| Compound | Space group | Theory | Calculated band gap [eV] | expt. |
|---|---|---|---|---|
| WUK2O6 | #139 | HSE06 | 1.3 | - |
| Tl2CeSb2S6 | C2/m | HSE06 | 1.5 | - |
| LiCs2AsS4 | #36 | HSE06 | 3.0 | - |
| La5Co2Cu | I4/mcm | r²SCAN | 0.0 | - |
| Ba6Rb2Sb5HO | #140 | HSE06 | 1.5 | - |
| AgLuOTe | #129 | HSE06 | 1.8 | - |
| V5NiS8 | #216 | HSE06 | 0.9 | - |
| Al2In3Y3 | #63 | r²SCAN | 0.0 | - |
| HgZr2Br4 | C2/m | HSE06 | 1.0 | - |
| Hf2CeBa3O9 | #164 | HSE06 | 4.3 | - |
| KVO8I2 | #14 | HSE06 | 4.2 | - |
| YLa2Se3 | #70 | r2SCAN+rVV10 | 0.0 | - |
| GaMnBi2O6 | #1 | HSE06 | 2.5 | - |
| Zn4HfSc3 | #123 | r²SCAN | 0.0 | - |
| Ca2Fe2P2N | C2/m | r²SCAN | 0.3 | - |
| RuCrGaO6 | #102 | r2SCAN+U | 0.4 | - |
| MnY2Na3O6 | #12 | HSE06 | 2.5 | - |
| SnTl2K2Br6 | #12 | HSE06 | 3.1 | - |
| AuCa6N3Br2 | #164 | HSE06 | 1.6 | - |
| PdY2Sb2 | #186 | HSE06 | 0.0 | - |
| NiLa2N3 | #71 | HSE06 | 0.0 | - |
| Mn2AsP | #59 | HSE06 | 0.0 | - |
| GaZn2Ag | #160 | r²SCAN | 0.0 | - |
| Eu2BN2I | #166 | HSE06 | 1.8 | - |
| PbIrZrLi | #216 | r²SCAN | 1.6 | - |
| cesium oxide (Cs2O) | #164 | HSE06 | 2.1 | Cs2O (R-3m): optical gap 1.65 eV (an indirect edge, at 4.2 K, by optical absorption) |
| NiGe2 | Pnnm | r²SCAN | 0.0 | - |
| AuCoNa2H6 | #164 | HSE06 | 2.0 | - |
| SnZnAg2Te3S | #8 | HSE06 | 0.5 | - |
| SnSe3 | #11 | HSE06 | 0.0 | - |
| LaRb2CsF6 | #12 | r²SCAN | 6.4 | - |
| Pt6PdNi2 | #12 | r²SCAN | 0.0 | - |